First-principles data

* Ti3CN2 (C2/m), (100) surface, 13.5 Å film: PBEsol surface energy σ 3.55 J/m2
* 3C-SiC (F-43m), (110) surface, 9.2 Å film, hydrogen-capped: HSE06@PBE calculated smallest direct gap 2.984 eV; vs lab value: bulk SiC (3C, F-43m): smallest direct gap = 6.0 eV (298 K)
* TiSiC2 (P63mc): SevenNet-0 (machine-learned potential) elastic constant C44 62.62 GPa, VRH Poisson's ratio 0.342, vL (polycrystal) 8.893 km s⁻¹, transverse wave speed cT in a polycrystalline solid 4.359 km s⁻¹, Debye temperature from elastic wave velocities 643.9 K
* AgIrSi2 (Pmn21, #31), (100) face, 7.1 Å thick: PET-OMAD-S (machine-learned potential) surface energy σ 1.11 J/m2
* KBBF (Be2KBO3F2), substitutional germanium impurity at the boron site (GeB), 1 of 4 replaced: HSE06@PBE calculated largest eigenvalue gap in the neighborhood of the Fermi level 3.491 eV, calculated highest occupied to lowest unoccupied eigenvalue gap 2.271 eV, total spin moment per cell 1 Bohr magnetons, maximum spin magnetic moment on a single atom 0.200 Bohr magnetons; vs lab value: undoped Be2KBO3F2 (R32): optical gap = 8.45 eV (UV absorption edge)
* In3PAs2 (I-4m2, #119), (100) face, 8.5 Å thick: r2SCAN average nearest-neighbor distance 2.581 Å, film thickness measured between the outermost atomic centers 7.016 Å, shortest interatomic distance 2.525 Å
* PdPtSi (I-4m2, #119), (100) face, 10.1 Å thick: r2SCAN D(E) averaged from about 0.2 eV below to about 0.2 eV above EF 0.332 states/eV per atom
* Ni2LaAs2 (Cmme, #67), substitutional zinc impurity at the nickel site (ZnNi) (4-fold site), 1 of 12 replaced: AM05 (remark: doubtful: it includes the strain energy of another functional's geometry) substitution energy 0.48 eV
* GeSiO4 (I41md, #109), (110) face, 4.3 Å thick: PBE E_vac − E_VBM 8.60 eV
* Al2Nb3Ti3C4 (P3m1, #156): PET-OMAD-S (machine-learned potential) heat of formation -0.73 eV per atom
* Cu2Co (I4/mmm, #139), (100) face, 3.7 Å thick: PBEsol net magnetic moment μ 0.59 μB per atom
* L12 Ni3Fe (Pm-3m, #221): PBEsol net magnetic moment μ 1.17 μB per atom; vs lab value: saturation moment per atom = 1.2 μB (Cu3Au type, ordered, approximate)
* Cu4SrAs2 (R-3m, #166): r2SCAN a-axis length 4.162 Å, lattice constant c 23.61 Å; vs lab value: a = 4.203, c = 23.452 Å (diffraction)
* Bi2NiPd (P-3m1, #164), (11-20) face, 8.4 Å thick: MACE-MPA-0 (machine-learned potential) surface energy σ 0.67 J/m2
* ZrHfO4 (P-4m2, #115): HSE06@PBE calculated largest eigenvalue gap in the neighborhood of the Fermi level 6.256 eV, calculated highest occupied to lowest unoccupied eigenvalue gap 6.256 eV
* La2H5 (I41/amd, #141): MS2 D(E) averaged from about 0.4 eV below to about 0.4 eV above EF 0.169 states/eV per atom
* GaInN2 (R3m, #160), (11-20) face, 6.8 Å thick: PBE electron affinity (EA) 4.55 eV
* ZnCuMgO3 (P3m1, #156), (11-20) face, 8.0 Å thick: PET-OMat-S (machine-learned potential) surface energy σ 0.90 J/m2
* WC-type MoP, (11-20) face, 6.4 Å thick: PET-OMat-S (machine-learned potential) surface energy σ 2.27 J/m2
* WCu2P2Cl2, substitutional tantalum impurity at the tungsten site (TaW) in a sheet, 1 of 4 replaced: PBE (remark: doubtful) E_vac − E_VBM 4.49 eV
* GeSi11 (Cm, #8), substitutional gallium impurity at the silicon site (GaSi) (site 3 of 11), 1 of 33 replaced: PBEsol (remark: doubtful) ⟨d⟩ from the doped site to its 4 NNs 2.376 Å
* SnGeSeTe (R3m, #160): r2SCAN+rVV10 calculated bandgap 0.51 eV
* AlIn2PAs2 (Cm, #8), neutral arsenic antisite on the aluminum site (AsAl), 30-atom host supercell: PBEsol calculated largest eigenvalue gap in the neighborhood of the Fermi level 0.587 eV, calculated highest occupied to lowest unoccupied eigenvalue gap 0.587 eV
* ZnCd2Te3 (Imm2, #44): HSE06@PBE calculated bandgap 1.51 eV